L10 AuCu [P4/mmm, No. 123]
functional: DFT (PBE)
volume per atom: 15.0 Å³ per atom
experimental value: volume = 14.39 Å³/atom (diffraction)

Co2Hf [Fd-3m, No. 227], neutral V(Hf) defect, 24-site supercell, μ_Hf at the Hf-rich limit
functional: PBE+rVV10L
remark: doubtful: it includes the strain energy of another functional's geometry
defect formation energy: 2.06 eV

Ge2Mg4N8SiSn [P1, No. 1]
functional: DFT-LDA
remark: doubtful
hole effective mass m_h* harmonically averaged over directions: 1.892 mₑ

B4NP3 [P-43m, No. 215]
functional: DFT (PBE)
remark: doubtful
average high-frequency dielectric constant: 9.013

alpha-quartz O2Si(0001) surface, 5.5 Å slab
functional: RPBE
calculated E_g (direct): 3.630 eV
experimental value: bulk O2Si (P42/mnm): optical gap = 8.75 eV (single crystal, 290 K, optical absorption threshold)

ScAg, (110) film, about 7 Å thick, with Zn for the outermost Sc
functional: DFT (r2SCAN)
WF: 4.17 eV

Al3As7Ga4 [Cm, No. 8], neutral V(As) defect (site 4 of 7), cell size N_atoms = 28
functional: DFT-LDA
average outward breathing displacement of the defect's nearest neighbours: -0.233 Å
maximum host-atom displacement: 0.909 Å

N3Sc2Y(0 1 0) surface [Immm, No. 71], 9.4 Å slab
functional: PET-MAD-S 1.6 (machine-learned potential)
surface energy γ: 1.23 J m-2

Ge2N4Si(0 1 0) surface [P2_1/m, No. 11], 7.6 Å slab
functional: HSE06@PBE
calculated bandgap: 2.17 eV

CaF2-type CoSi2, Al(Si) defect, site fraction 1/16
functional: r2SCAN+rVV10+SOC
remark: doubtful: it includes the strain energy of another functional's geometry
substitution energy: 0.28 eV

B1 FLi(1 1 0) surface, 15.6 Å slab
functional: HSE06@PBE
calculated E_g (direct): 8.082 eV
experimental value: bulk FLi (Fm-3m): band gap = 14.2 eV

GaInS2(1 0 0) surface [Pmn2_1, No. 31], 3.8 Å slab
functional: DFT (PBEsol)
ionization potential: 5.68 eV

HfIrSi2 [Pmn21], (100) surface, 8.1 Å film
functional: revPBE
N(E) within ~0.2 eV of E_F: 0.438 states/eV per atom

HfSe4Zr [P2/c, No. 13]
functional: r2SCAN+D3(BJ)
unit cell dimension a: 6.184 Å
lattice constant b: 7.533 Å
lattice parameter c: 6.518 Å
crystal density: 6.404 g/cm³
nearest-neighbor distance averaged over all atoms: 2.667 Å
angle β between the conventional lattice vectors a and c: 90.02 deg

Ag [Fm-3m]
functional: DFT (r2SCAN)
unit cell dimension a: 4.106 Å
experimental value: a = 4.08 Å

defect chalcopyrite Ga2S4Zn [I-4, No. 82], neutral V(Zn) defect, cell size N_atoms = 35
functional: DFT (PBEsol)
remark: doubtful: the moment doesn't fit the electron count, so bands are partly filled on this k-mesh
total spin magnetic moment of the cell: 1.714 μ_B
largest local spin magnetic moment μ_spin: 0.189 μ_B

Li4Cl3Br [C2/m], (010) surface, 7.3 Å film
functional: DFT (r2SCAN)
remark: doubtful: it includes the strain energy of another functional's geometry
surface energy γ: 0.33 J m-2

α-LiAlO2 [R-3m], (11-20) surface, 8.5 Å film
functional: SevenNet-l3i5 (machine-learned potential)
surface energy γ: 1.90 J m-2

Cr2F8LiNa [Immm, No. 71], Pb(Cr) defect, site fraction 1/6
functional: WC
remark: doubtful: it includes the strain energy of another functional's geometry
substitution energy: 2.47 eV

Al4AsSb3 [P-43m]
functional: DFT (PBEsol)
crystal density: 4.138 g/cm³
nearest-neighbor distance averaged over all atoms: 2.563 Å
unit cell dimension a: 6.036 Å
average distance from Al to its 4 nearest neighbors: 2.615 Å

CaMoO6Sr2 [Fm-3m, No. 225]
functional: DFT (PBE)
remark: doubtful
hole effective mass m_h* harmonically averaged over directions: 1.616 mₑ

AgIO4 [I-42m, No. 121]
functional: DFT (PBE)
volume per atom: 17.1 Å³ per atom
experimental value: AgIO4 (I41/a): volume = 14.51 Å³/atom (diffraction)

Cl2Fe [R-3m, No. 166], two-dimensional crystal, 1L
functional: DFT (PBE)
N(E) within ~0.2 eV of E_F: 0.754 states/eV per atom
spin polarization around the Fermi energy: -100 %
largest local spin magnetic moment μ_spin: 3.534 μ_B

PtGe2 [Pnnm]
functional: DFT (PBE)
remark: doubtful: it includes the strain energy of another functional's geometry
ΔE_f: -0.33 eV atom⁻¹